According to r²SCAN, SiC2N4 [Pn-3m, no. 224] (+1% (001) biaxial strain) has a calculated band gap of 4.81 eV.
According to r²SCAN, NbTe4 (niobium telluride) [P4/mcc, no. 124] (uniaxial strain ε = +0.75% along [001]) has a volume of 30.4 Å³/atom. Experimentally, unstrained NbTe4 (P4/mcc) has a volume of 28.88 Å³/atom (diffraction).
According to r²SCAN, ordered Sr0.5Ca0.5AgO2 [C2/c, no. 15] has a mean electron effective mass of 0.38 m_e.
At the TPSSh level, antipolar orthorhombic ZrO2 (under +3% shear between [010] and [001]) shows a calculated smallest direct gap of 4.922 eV. Experiment gives unstrained ZrO2 (monoclinic, P21/c) a smallest direct gap of 5.3 eV (electron energy loss spectroscopy).